Simulation summary

When Cu3AsSe3 [R3c] is calculated with SevenNet-l3i5 (machine-learned potential), the volume is 20.2 Å³/atom. When CuTaTe2 [P2_1/m] is calculated with PET-OMat-S (machine-learned potential), the lowest optical phonon at the zone centre (negative if imaginary) is 65.96 cm⁻¹. We ran PET-OMat-S (machine-learned potential) on Pt2GeSi [P4/nmm] and found that its energy of formation is -0.49 eV/atom. In experiments on Rh2CuO4 (I41/amd), the ordered moment is 0.56 μB (for Cu, reduced by quantum fluctuations, at 4 K, by neutron diffraction, on a powder). We ran HSE06 on Rh2CuO4 [Fd-3m] and found that its largest spin moment on one atom is 0.419 μB. We ran LDA on GaScN2 [Cm] (remark: doubtful: it includes the strain energy of another functional's geometry) and found that its energy of formation is -1.33 eV/atom. When Al3Ga4NAs6 [R3m] is calculated with MACE-MPA-0 (machine-learned potential), the volume is 21.7 Å³/atom. We ran RS-DDH on ScB3N4 [P-43m] and found that its theoretical smallest direct gap is 4.839 eV. When C8H6N2S6 [P2_1/c] is calculated with r2SCAN+D3(BJ)-ATM, the mean electron mass is 0.85 m_e.